Calculated properties

Formula, Symmetry, Case, experiment, Theory, Remark, Result
Al3Ir, "R-3m, #166", -1.6% uniaxial strain along [1-100], -, vdW-DF-cx, -, average DOS within approximately ±0.2 eV of the Fermi level 0.394 states/eV per atom; ΔE vs. the undeformed cell 2.273 meV per atom; uniaxial stress σ (positive in tension) -3.075 GPa
aluminum trihydride (AlH3), "R-3c, #167", at 3 GPa, "AlH3 (R-3c) at ambient pressure: optical gap = 3.72 eV (powder, UV-vis diffuse reflectance absorption edge)", HSE06@PBE, -, calculated Eg^dir 3.946 eV
Hf2TaSe6, P-3m1, +6.75% shear strain between [11-20] and [1-100], -, optB88-vdW, -, average DOS within approximately ±0.2 eV of the Fermi level 0.282 states/eV per atom
Al5CuMoW, "P4/mmm, #123", "+1.6% biaxial strain in the (001) plane, other dimensions held", -, LDA, doubtful, average DOS within approximately ±0.2 eV of the Fermi level 0.126 states/eV per atom
GeSb2Se2Te2, -, 2D sheet, -, PBE, doubtful, electron affinity χ 5.6 eV
Al4P2AsSb, "R3m, #160", -, -, SevenNet-l3i5 (machine-learned potential), -, volume per atom 24 Å3/atom
Al2GaN3, "Cm, #8", +1.5% biaxial strain in the (010) plane, -, PBEsol, -, a 11.65 Å; b-axis length 3.109 Å; unit-cell parameter c 7.531 Å; calculated density 4.173 g/cm^3; average nearest-neighbor distance ⟨dNN⟩ 1.912 Å; distance from aluminum to the closest atom in its first coordination shell 1.899 Å
PbLi2GeSe4, "I-4, #82", -, -, PET-MAD-S 1.6 (machine-learned potential), -, elastic modulus C11 36.57 GPa; elastic modulus C12 23.53 GPa; elastic modulus C13 25.77 GPa; elastic modulus C33 40.36 GPa; elastic modulus C44 -8.51 GPa
CoAl3, Pm-3m, +1.5% uniaxial strain along [111], -, CHGNet 0.3.0 (machine-learned potential), -, volume per atom 14 Å3/atom
V2LiNaSe4, "P2/m, #10", -, -, MACE-MPA-0 (machine-learned potential), -, Hill shear modulus 18.56 GPa; VRH-averaged elastic modulus E 48.70 GPa
InSb3Se6, -, sheet, -, WC, doubtful, ionization energy 5.2 eV
MgCdSSe, P3m1, -, -, PBE0@PBE, -, calculated Eg^dir 3.369 eV
Hg2RbAsSe, "I-4m2, #119", -, -, PBEsol, -, "calculated density 6.328 g/cm^3; a 4.713 Å; ⟨dNN⟩ (Hg site, 3-fold coordination) 2.626 Å"
stannic sulfide (SnS2), -, "2D sheet, +1.5% biaxial strain in its plane", -, rSCAN, -, calculated Eg^dir 2.201 eV
layered hexagonal aluminium nitride, -, -0.75% biaxial strain in the (10-10) plane, AlN (phase not stated): static permittivity = 9 (gate dielectric), PBE, -, total (electronic + ionic) dielectric constant 21
rhombohedral LaGaO3, "R-3c, #167", +1.2% biaxial strain in the (0001) plane, -, PBE, -, frequency of the lowest Γ-point optical mode (negative values denote imaginary frequencies) 45.50 cm⁻¹
KCuH3, I4/mcm, -1.5% biaxial strain in the (001) plane, -, PET-OMAD-S (machine-learned potential), -, ΔE vs. the undeformed cell 0.845 meV per atom; average of the two in-plane principal stresses (tension taken as positive) -0.759 GPa
Sn2In2Cu, "I4/mmm, #139", -, -, optB88-vdW, -, average DOS within approximately ±0.2 eV of the Fermi level 0.439 states/eV per atom
Ti2SrCaO6, "Amm2, #38", -2% biaxial strain in the (001) plane, -, LDA, -, average electron effective mass 0.53 m0
Al2ZnSiO6, "P-6m2, #187", at 3 GPa, -, PBE, -, calculated E_gap 0.0 eV
AlCuNi, "Cm, #8", -2.4% uniaxial strain along [001], -, PBE, -, a 10.96 Å; b-axis length 2.712 Å; unit-cell parameter c 5.078 Å; calculated density 6.731 g/cm^3; average nearest-neighbor distance ⟨dNN⟩ 2.474 Å; distance from nickel to the closest atom in its first coordination shell 2.455 Å
w-boron nitride, "P6_3mc, #186", -, -, PBEsol, -, frequency of the lowest Γ-point optical mode (negative values denote imaginary frequencies) 469.5 cm⁻¹
CrV3O8, "Cmmm, #65", +0.5% biaxial strain in the (001) plane, -, PBEsol, -, volume per atom 10 Å3/atom
In2TeS, "Fmmm, #69", +0.8% uniaxial strain along [001], -, PBE0, -, calculated E_gap 0.9 eV